Calculated properties

TaNbO5 (space group Pmn21, #31), +1.6% biaxial strain in the (001) plane | DFT (PBE) | total energy per atom referenced to zero strain: 5.055 meV per atom | average in-plane stress (σ_xx + σ_yy)/2 (tensile > 0): 3.695 GPa
CoAgCuAl (space group I-4m2, #119), +2% biaxial strain in the (001) plane, other dimensions held | DFT (PBE) | density of states N(E) averaged over approximately E_F ± 0.4 eV: 0.875 states/eV per atom | largest single-site spin moment (m_max): 1.184 μB
LiBiSe3 (space group R-3c, #167) | DFT (PBEsol) | lowest zone-centre optic mode frequency (negative when imaginary): -94.06 cm⁻¹
HfVN2 (space group P4/mmm, #123) | PET-OMat-S (machine-learned potential) | heat of formation: -1.38 eV atom⁻¹
NiCuAl (space group I4mm, #107), +2% biaxial strain in the (100) plane, other dimensions held | RPBE | density of states N(E) averaged over approximately E_F ± 0.2 eV: 0.462 states/eV per atom | mean carrier speed at the Fermi energy: 6.324 10⁵ m/s
NbW2MoS8 (space group Pmm2), on the lattice of NbW2MoSe8 | rev-vdW-DF2 | mean distance to the closest neighbouring atom: 2.449 Å | average distance from the S site to its 3 nearest neighbors: 2.462 Å
VTiCN (space group R3m, #160) | DFT (PBEsol) | mean atomic volume: 9.1 Å³/atom
W3GaC (space group Pm-3m) | DFT (PBE) | mean atomic volume: 14.3 Å³/atom
cadmium(II) telluride | PET-OMAD-S (machine-learned potential) (remark: without LO-TO splitting) | highest-frequency Γ mode without LO–TO splitting: 143 cm⁻¹; vs experiment: highest zone-centre phonon = 141 cm⁻¹ (Raman scattering)
Cd2SSe (space group C2/m, #12) | MACE-MPA-0 (machine-learned potential) | mean atomic volume: 22.3 Å³/atom
Co2Re2O7 (space group R-3m, #166) | PBE+U | largest single-site spin moment (m_max): 2.780 μB
2H-copper scandium oxide | DFT-LDA | mean atomic volume: 12.1 Å³/atom; vs experiment: volume = 12.74 Å³/atom (290 K, diffraction)
Mo2Se2TeS, 2D form, +1.5% biaxial strain in its plane | RPBE | work function Φ: 4.92 eV
zinc chromite (space group I41/amd, #141) | DFT (PBE) | electron effective mass: 0.88 m0
carbon dioxide (space group P42/mnm, #136) | MACE-MPA-0 (machine-learned potential) | mean atomic volume: 9.3 Å³/atom; vs experiment: CO2 (Pa-3): volume = 14.82 Å³/atom (150 K, diffraction)
tungsten(VI) sulfide (space group P6/mmm, #191) | PET-MAD-S 1.6 (machine-learned potential) | Voigt–Reuss–Hill shear modulus: 39.69 GPa | Young's modulus E in the Hill approximation: 102.9 GPa | elastic stiffness constant C11: 167.4 GPa | elastic stiffness constant C12: 44.68 GPa | elastic stiffness constant C13: 34.66 GPa | elastic stiffness constant C33: 196.8 GPa
Cu2WS2Se2, 2D form | PW91 | directional harmonic mean hole mass ⟨1/m_h*⟩⁻¹: 0.517 m0
GaAlAsSb (space group R3m, #160) | DFT (PBEsol) | lowest zone-centre optic mode frequency (negative when imaginary): 53.14 cm⁻¹
rutile titanium(IV) oxide (space group P42/mnm, #136), at 4.5 GPa | DFT (PBE) | static ε_r: 695.5; vs experiment: TiO2 (rutile, P42/mnm) at ambient pressure: static permittivity = 100 (ceramic)
GaSiN2 (space group P63/mmc, #194) | rev-vdW-DF2 | density of states N(E) averaged over approximately E_F ± 0.2 eV: 0.413 states/eV per atom
TlF (space group Fm-3m) | HSE06@PBE | calculated VBM–CBM gap: 3.28 eV
antifluorite dirubidium telluride (space group Fm-3m, #225) | LAK | mean atomic volume: 52.6 Å³/atom
GaAl7As4Sb4 (space group Cm), +3% biaxial strain in the (100) plane, other dimensions held | DFT (PBEsol) | total energy per atom referenced to zero strain: 20.23 meV per atom | average in-plane stress (σ_xx + σ_yy)/2 (tensile > 0): 3.934 GPa
TiIrO3 (space group R3c, #161) | rSCAN (remark: doubtful: it includes the strain energy of another functional's geometry) | heat of formation: -1.85 eV atom⁻¹